When the B3 ZnO (110) surface (6.5-Å-thick slab) is calculated with HSE06@PBE, the theoretical VBM–CBM gap is 2.95 eV. Experiment gives bulk ZnO (zinc blende, F-43m) a band gap of 3.27 eV.
When the B2 MgAg (110) surface (Pm-3m, No. 221) (9.3-Å-thick slab) is calculated with PBEsol, the theoretical VBM–CBM gap is 0.00 eV. Experiment gives bulk MgAg (Pm-3m) a band gap of 0 eV (metallic, no gap).
When HfZrGe2O8 (I-4m2, No. 119) is calculated with HSE06, the theoretical VBM–CBM gap is 5.96 eV.
We ran r²SCAN+SOC on a two-dimensional crystal of MoReS4 (Pm, No. 6) (number of layers: 2) and found that its theoretical VBM–CBM gap is 0.00 eV.
We ran PBEsol on Li8SiGeO8 (Amm2, No. 38) and found that its theoretical VBM–CBM gap is 4.37 eV.
We ran PBEsol on the alpha-quartz GeO2 (0001) surface (P3_121, No. 152) (17.1-Å-thick slab) and found that its theoretical VBM–CBM gap is 3.19 eV. Experimentally, bulk GeO2 (hexagonal, quartz type, P3121) has a band gap of 6.6 eV.
We ran LDA on the Se (110) surface (Pbam, No. 55) (18.1-Å-thick slab) and found that its theoretical VBM–CBM gap is 0.00 eV. As measured, bulk Se (trigonal) has a band gap of 1.8 eV (300 K, direct).
When a two-dimensional crystal of TaMoS4 (Pmmn, No. 59) (1 ML) is calculated with LDA, the theoretical VBM–CBM gap is 0.00 eV.
When a (100)-oriented film of Ca3Hg2 (approximately 8 Å thick, with Tl on the outermost Hg sites) is calculated with PBE+D4, the theoretical VBM–CBM gap is 0.00 eV.
When the (100) surface of GeSiO4 (P-421m) (6.5 Å film) is calculated with HSE06@PBE, the theoretical VBM–CBM gap is 4.70 eV.
We ran LDA on the CdGeP2 (11-20) surface (R3m, No. 160) (6.0-Å-thick slab) and found that its theoretical VBM–CBM gap is 0.00 eV. In the lab, bulk CdGeP2 (I-42d) shows a band gap of 1.8 eV (0 K).
We ran r²SCAN on TiSn3S4Te2Se2 (Cm, No. 8) and found that its theoretical VBM–CBM gap is 0.00 eV.
When Sc5AlN6 (P31m, No. 157) is calculated with HSE06, the theoretical VBM–CBM gap is 1.72 eV.
We ran HSEsol on a two-dimensional crystal of As2Se3 (P2_1/c, No. 14) (1 ML) and found that its theoretical VBM–CBM gap is 2.21 eV. As measured, bulk As2Se3 (P21/c) has a band gap of 2.1 eV (crystalline).
We ran HSE06 on the ordered GeSe0.5Te0.5 (010) surface (Cm, No. 8) (8.1-Å-thick slab) and found that its theoretical VBM–CBM gap is 1.26 eV.
We ran vdW-DF-cx on a two-dimensional crystal of LuVS6 (Pm, No. 6) (1 ML) and found that its theoretical VBM–CBM gap is 0.00 eV.
We ran PBE on CrCdSTe (P3m1) and found that its theoretical VBM–CBM gap is 0.00 eV.
We ran PBE+D3(BJ) on a two-dimensional crystal of Hg3AsSe4I (P6_3mc, No. 186) (1 ML) and found that its theoretical VBM–CBM gap is 1.80 eV. When bulk Hg3AsSe4I (P63mc) is measured, the band gap is 2.13 eV (optical absorption).
When the (11-20) surface of α-GeTe (R3m) (22.9 Å film) is calculated with HSEsol, the theoretical VBM–CBM gap is 0.69 eV. In the lab, bulk GeTe (R3m) shows an optical gap of 0.8 eV (crystalline, approximate absorption edge, probably Burstein-shifted above the true gap).
We ran rSCAN on Li (Fm-3m) and found that its theoretical VBM–CBM gap is 0.00 eV. As measured, Li (bcc, Im-3m) has a band gap of 0 eV (a metal, no gap).
When a two-dimensional crystal of In12TeSe10S is calculated with PBEsol, the theoretical VBM–CBM gap is 1.69 eV.
We ran HSE06@PBE on the ordered Mg0.5Zn0.5O (110) surface (P4/mmm, No. 123) (6.3-Å-thick slab) and found that its theoretical VBM–CBM gap is 3.02 eV. Measurements on Mg0.5Zn0.5O (alloy) find a band gap of 4.5 eV (film, metastable solid solution).
When In2AlGaO6 (R3, No. 146) is calculated with HSE06, the theoretical VBM–CBM gap is 3.67 eV.
When Fe4Sb3AsS4 (P1, No. 1) is calculated with HSE06, the theoretical VBM–CBM gap is 1.35 eV.
We ran PBE0@PBE on a two-dimensional crystal of Sb2SeS2 and found that its theoretical VBM–CBM gap is 1.81 eV.
We ran PBE on SnPb3S4 (Pm-3m) and found that its theoretical VBM–CBM gap is 0.00 eV.
We ran HSE06 on GeSi2N4 (P2_1/m, No. 11) and found that its theoretical VBM–CBM gap is 4.93 eV.
We ran B3LYP on Cu3VSe4 (P-43m) and found that its theoretical VBM–CBM gap is 2.15 eV.
We ran HSE06 on cassiterite (SnO2) and found that its theoretical VBM–CBM gap is 2.84 eV. When SnO2 (P42/mnm) is measured, the band gap is 3.7 eV (n-type).
When the β-CaGe2 (11-20) surface (4.0-Å-thick slab) is calculated with HSE06, the theoretical VBM–CBM gap is 0.00 eV.
When NbMo2WSe8 (Pmm2, No. 25) is calculated with PBE+D3(BJ), the theoretical VBM–CBM gap is 0.00 eV.
We ran PBE on the (100) surface of stishovite (SiO2) (P42/mnm) (6.4 Å film) and found that its theoretical VBM–CBM gap is 4.60 eV. As measured, bulk SiO2 (P42/mnm) has an optical gap of 8.75 eV (single crystal, 290 K, optical absorption threshold).